According to DFT (PBE), calcium copper vanadium oxide (CaCuV4O12) (P-1) (-1.5% biaxial strain parallel to (001)) has a calculated band-gap energy of 0.74 eV.
According to r²SCAN+rVV10, zinc indium aluminum oxide (Zn2InAlO5) (P63/mmc) (+1% biaxial strain parallel to (0001)) has an elastic strain energy of 2.004 meV/atom and a mean biaxial stress (tension positive) of 2.839 GPa.
According to DFT (r2SCAN), CrRuCN (P63mc) (at 2.5 GPa) has a DOS near E_F (about ±0.2 eV) of 0.666 states/eV per atom.
According to AM05, potassium metal (Im-3m) has an average volume per atom of 71.6 Å3/atom. Experiment gives it a volume of 71.77 Å³/atom (66 K, diffraction).
According to DFT (PBEsol), ordered SrTi0.5Zr0.5O3 (P4/mmm) has a formation enthalpy of -3.27 eV/atom.
At the DFT (PBE) level, ordered CuGa0.5Al0.5O2 (C2/m) (-1% biaxial strain parallel to (001)) shows an elastic strain energy of 3.072 meV/atom.
At the DFT (PBEsol) level, Pt (Fm-3m) shows a DOS near E_F (about ±0.2 eV) of 1.884 states/eV per atom and a Fermi velocity averaged over the Fermi surface of 4.086 10⁵ m/s.
According to HSE06@PBE, indium monotelluride (P63/mmc) (-0.8% strain applied along the [11-20] axis) has a calculated minimum direct band gap of 0.894 eV. In experiments on InTe (P63/mmc), the band gap is 1.8 eV (film, 2 layers, scanning tunnelling spectroscopy).
At the PET-OMAD-S (machine-learned potential) level, GeSc2Se2Te2 (Imm2) (+1% strain applied along the [010] axis) shows an average volume per atom of 25.6 Å3/atom.
At the DFT (PBE) level, CsCl-type RuSc (at 6 GPa) shows a DOS near E_F (about ±0.2 eV) of 0.896 states/eV per atom and a Fermi velocity averaged over the Fermi surface of 5.254 10⁵ m/s.
According to DFT (PBEsol), ordered PdIn0.5Al1.5 (Fmm2) has a longest Pd–neighbour distance in the first coordination sphere of 2.764 angstrom.
At the DFT (PBE) level, HfWSiPd (Pmmm) shows an average volume per atom of 16.1 Å3/atom.
At the rev-vdW-DF2 level, Ga3B3N4P2 (P3m1) (at 4.5 GPa) shows an average volume per atom of 11.0 Å3/atom.
According to DFT (LDA), Pb3C2Ge (I-4m2) has a density ρ of 9.758 g/cm³, an average nearest-neighbor distance of 2.292 angstrom, an a-axis length of 3.292 angstrom, a c of 22.55 angstrom and an avg. 1NN shell distance (Pb site) of 2.789 angstrom.
At the r²SCAN+D3(BJ) level, InGa2Al2As5 (Cm) shows a calculated band-gap energy of 1.28 eV.
According to DFT (PBEsol), Ge5C3 (P-43m) has a polycrystalline shear modulus in the Voigt-Reuss-Hill approximation of 95.62 GPa, a Hill-averaged Young's modulus of 232.6 GPa, an elastic stiffness constant C11 of 232.4 GPa, an elastic stiffness constant C12 of 88.61 GPa and an elastic stiffness constant C44 of 115.7 GPa.
At the DFT (PBEsol) level, ZrPt3Si4 (Pm) (+1.5% biaxial strain in the (001) plane) shows an average volume per atom of 16.1 Å3/atom.
According to EAM (force field), gamma-CuTi (P4/nmm) (-1% biaxial strain parallel to (100)) has an elastic strain energy of 0.313 meV/atom and a mean biaxial stress (tension positive) of -0.348 GPa.
At the PBE+D3(BJ) level, ScSbSeTe2 (R3m) shows an average volume per atom of 27.7 Å3/atom.
According to DFT (PBEsol), bismuth ruthenium iron oxide (Bi2RuFeO6) (C2/m) has a formation enthalpy of -1.03 eV/atom.
At the DFT (PBEsol) level, ordered PtGe0.25Si0.75 (Pm) shows an average distance from the Pt site to its 10 nearest neighbors of 2.684 angstrom.
At the PET-OMAD-S (machine-learned potential) level, ordered Ge0.75Si0.25 (P-6m2) (-1.5% strain applied along the [0001] axis) shows an elastic strain energy of 2.039 meV/atom and a σ (uniaxial, tension positive) of -2.034 GPa.
According to vdW-DF-cx, ScAlN2 (C2/m) (+1.6% biaxial strain in the (010) plane) has a hole effective mass (harmonic mean over directions) of 0.421 m_0.
At the optB86b-vdW level, tantalum tungsten nitride (TaWN2) (Pmm2) (ordered, space group Pmm2, 17% unlike pairs) (remark: doubtful: it includes the strain energy of another functional's geometry) shows a formation enthalpy of -0.83 eV/atom.